{"compound": "Zr₂WTaSi₄", "space_group": "Pm, no. 6", "method": "SevenNet-0 (machine-learned potential)", "heat of formation [eV per atom]": -0.7}
{"compound": "Li₆PbO₅", "space_group": "I4mm, no. 107", "method": "PBE", "volume per atom [A^3/atom]": 10}
{"compound": "FeIr₂NbO₈", "space_group": "Imm2, no. 44", "method": "LDA", "volume per atom [A^3/atom]": 10}
{"compound": "InGaSe₂", "system": "nanosheet, uniaxial Δa/a0 = +2%, with a the shortest lattice vector", "method": "LDA", "energy relative to the unstrained structure [meV/atom]": 2.400, "2D uniaxial stress σ (positive in tension) [N/m]": 1.186}
{"compound": "ZrNb2TaSi8", "space_group": "C222", "method": "PBE", "volume per atom [A^3/atom]": 15}
{"compound": "Fe₄Ni", "space_group": "Fmmm, no. 69", "method": "EAM (force field)", "minimum optical phonon frequency ω_min at the Γ point (imaginary modes negative) [cm⁻¹]": 52.22}
{"compound": "ZnS", "space_group": "P6₃mc, no. 186", "system": "(0001) in-plane biaxial strain of +3%", "method": "PBEsol", "(0001) out-of-plane strain [%]": -1.765}
{"compound": "Ca₆O₄SeS", "space_group": "P3̄m1, no. 164", "method": "PBEsol", "electron effective mass [mₑ]": 0.47}
{"compound": "Sc₂AlBiO₆", "space_group": "R3, no. 146", "method": "PBEsol", "volume per atom [A^3/atom]": 11}
{"compound": "hcp Cu", "space_group": "P6₃/mmc, no. 194", "system": "(101̄0) in-plane biaxial strain of +0.75%", "method": "LDA (VWN)", "electronic DOS in a window of about ±0.2 eV centered on the Fermi energy [states/eV per atom]": 0.326, "mean carrier speed at the Fermi energy [10⁵ m/s]": 9.681}
{"compound": "Cr5B2Si", "space_group": "I4/mcm", "system": "on the lattice of V5B2Si", "method": "MS2", "electronic DOS in a window of about ±0.4 eV centered on the Fermi energy [states/eV per atom]": 0.949}
{"compound": "Sr₃HfTi₂O₉", "space_group": "P4/mmm, no. 123", "system": "(100) in-plane biaxial strain of -1%", "method": "PBEsol", "remark": "doubtful", "hole eff. mass (directional harmonic avg.) [mₑ]": 1.207}
{"compound": "MgZnO₂", "space_group": "C2/m, no. 12", "system": "(001) in-plane biaxial strain of +3%", "method": "r2SCAN", "calculated band gap Eg [eV]": 2.6, "experiment": "Mg0.5Zn0.5O (alloy): band gap = 4.5 eV (film)"}
{"compound": "W₂S₃Te", "space_group": "P3m1, no. 156", "system": "uniaxial [11̄00] strain of -1.2%", "method": "GLLB-SC", "calculated Eg^dir [eV]": 1.361}
{"compound": "B2 SiRu", "method": "LDA (VWN)", "electronic DOS in a window of about ±0.2 eV centered on the Fermi energy [states/eV per atom]": 0.113}
{"compound": "Hf₄Co₇Ge₆", "space_group": "Im3̄m, no. 229", "system": "(110) in-plane biaxial strain of -1.5%", "method": "PET-OMat-S (machine-learned potential)", "volume per atom [A^3/atom]": 14}
{"compound": "CoCuTe₄", "space_group": "P2₁/c, no. 14", "system": "(001) in-plane biaxial strain of +3%", "method": "PET-OMAD-S (machine-learned potential)", "volume per atom [A^3/atom]": 22}
{"compound": "rutile NbO2", "space_group": "P42/mnm", "method": "PBE", "unit cell dimension a [Å]": 4.964, "c [Å]": 2.917, "mass per unit volume [g/cm^3]": 5.770, "mean NN distance [Å]": 2.031, "experiment": "a = 4.82, c = 2.98 Å (C4 (rutile type)), density = 5.9 g/cm³ (rutile type)"}
{"compound": "theta-Al₂O₃", "system": "(001) in-plane biaxial strain of -0.8%", "method": "PBE", "calculated Eg^dir [eV]": 4.844, "experiment": "unstrained Al2O3 (α, R-3c): band gap = 8.8 eV (direct)"}
{"compound": "Zn₆CN₂Te", "space_group": "Pmn2₁, no. 31", "system": "(100) in-plane biaxial strain of +2.4%", "method": "PBE", "volume per atom [A^3/atom]": 20}
{"compound": "rutile VO2", "space_group": "P42/mnm", "system": "+1.6% biaxial strain in the (001) plane", "method": "PBEsol", "volume per atom [A^3/atom]": 10, "experiment": "unstrained VO2 (P42/mnm): volume = 9.77 Å³/atom (diffraction)"}
{"compound": "Li6GeWS8", "space_group": "P-42m", "method": "PET-MAD-S 1.6 (machine-learned potential)", "heat of formation [eV per atom]": -1.0}
{"compound": "NaLiNb2O6", "space_group": "R3", "system": "-2% uniaxial strain along [0001]", "method": "PBEsol", "average transverse strain [%]": 0.524}
{"compound": "Mn₂CuAl", "space_group": "Pmmm, no. 47", "method": "r2SCAN", "magnetic moment [Bohr magnetons per atom]": 1.6}